Computed values

compound  method  volume per atom [Å3/atom]  observed
cubic lead magnesium tungstate  r2SCAN  13  Pb2MgWO6 (Pnma): volume = 12.90 Å³/atom (diffraction)